DFT results

HSE06@PBE predicts that cubic Y2O3 (#206) has a calculated bandgap of 5.70 eV. In experiments on Y2O3 (Ia-3), the band gap is 5.6 eV (approximate value). LDA predicts that tetragonal NiO (#131) (+2% uniaxial strain along [100]) has an E(ε) − E(0) of 2.727 meV atom⁻¹ and a stress along the uniaxial loading direction (positive for tension) of 4.724 GPa. GGA-PBE predicts that tetragonal ordered Hf0.25Zr0.75S2 (#121) has an average electron effective mass of 0.28 m0. r²SCAN gives MnVAsSb (P3m1) a density of states within about 0.2 eV of the Fermi energy of 0.561 states/eV per atom, a mean Fermi speed of 3.174 10⁵ m/s, a spin polarisation in the vicinity of the Fermi level of 19.91 % and a highest spin moment of any atom of 3.269 μ_B. GGA-PBEsol predicts that rhombohedral ordered MnS0.5Se0.5 (#166) (+4.5% biaxial strain in the (0001) plane) has a lowest zone-center optical phonon frequency (negative if imaginary) of 83.97 cm-1. PET-OMat-S (machine-learned potential) predicts that B6N5P (R32) (remark: doubtful: it includes the strain energy of another functional's geometry) has a heat of formation of -0.84 eV/atom. r²SCAN predicts that cubic ordered Mg0.5Zn0.5Sc2O4 (#216) (+2.4% uniaxial strain along [001], other dimensions held) has a calculated lowest direct band-gap energy E_dir of 4.115 eV. PET-OMat-S (machine-learned potential) gives LaBi2FeO6 (R3) (at 10 GPa) an average volume per atom of 13.9 Å3/atom. LDA gives HfCrAlC (P63mc) a magnetization M of 0.00 Bohr magnetons per atom. PET-OMAD-S (machine-learned potential) predicts that rhombohedral AlZn2Li2Sb (#160) (-1% uniaxial strain along [0001]) has an average volume per atom of 18.1 Å3/atom. MACE-MPA-0 (machine-learned potential) gives monoclinic Sn2AuCu3Ag2 (#6) a B_0 of 83 GPa. r²SCAN gives cubic Pd7Li (#225) a VRH Poisson's ratio of 0.365, an aggregate compressional wave velocity V_P of 4.612 km/s, a transverse acoustic velocity v_T in polycrystalline form of 2.127 km/s and an elastic Debye temperature θ_D of 291.2 K. r²SCAN predicts that cubic NbScBa2Se6 (#225) has a theoretical density of 5.306 g/cm^3, an avg. NN distance r_NN of 2.780 Å, a unit-cell parameter a of 10.35 Å and a ⟨d⟩ from the Se site to its 2 NNs of 2.588 Å. GGA-PBE gives hexagonal Sn3CoHf5 (#193) an average volume per atom of 20.9 Å3/atom. mBJ predicts that rhombohedral Al2O3 (#148) (-3% biaxial strain in the (0001) plane) has an average electron effective mass of 0.44 m0. GGA-PBEsol gives AuBiSe2 (P3m1) a density of states within about 0.2 eV of the Fermi energy of 0.259 states/eV per atom and a mean Fermi speed of 4.456 10⁵ m/s. r²SCAN+rVV10 gives Na4CuPdF8 (P-1) (+1.6% biaxial strain in the (100) plane) a highest spin moment of any atom of 0.764 μ_B. GGA-PBEsol predicts that trigonal Mg2SiO4 (#164) (-1% uniaxial strain along [0001]) has an average volume per atom of 10.4 Å3/atom. In the lab, unstrained Mg2SiO4 (Pnma) shows a volume of 10.37 Å³/atom (295 K, diffraction). r²SCAN+rVV10 predicts that monoclinic ordered GeS0.25Se0.75 (#6) (+2% uniaxial strain along [100], other dimensions held) has an E(ε) − E(0) of 0.796 meV atom⁻¹ and a stress along the uniaxial loading direction (positive for tension) of 0.701 GPa. GGA-PBE predicts that orthorhombic SiO2 (#62) has a calculated lowest direct band-gap energy E_dir of 5.690 eV. Experimentally, SiO2 (P42/mnm) has an optical gap of 8.75 eV (single crystal, 290 K, optical absorption threshold). GGA-PBEsol predicts that rhombohedral ordered Zr0.5Ti0.5N (#166) has a density of states within about 0.2 eV of the Fermi energy of 0.387 states/eV per atom. GGA-PBEsol predicts that orthorhombic NbTiSi4 (#22) (-2.25% biaxial strain in the (001) plane) has a unit-cell parameter a of 4.670 Å, a length of lattice vector b of 8.059 Å, a cell length c of 8.657 Å, a theoretical density of 5.160 g/cm^3, an avg. NN distance r_NN of 2.536 Å and a shortest Ti nearest-neighbour distance of 2.559 Å. PBE+D3(BJ) gives SnO (Pmn21) (-0.5% uniaxial strain along [001]) an average volume per atom of 18.5 Å3/atom. As measured, unstrained SnO (P4/nmm) has a volume of 17.48 Å³/atom (diffraction). PBE+D3(BJ) predicts that trigonal ordered ZrS1.25Se0.75 (#156) has a heat of formation of -1.56 eV/atom.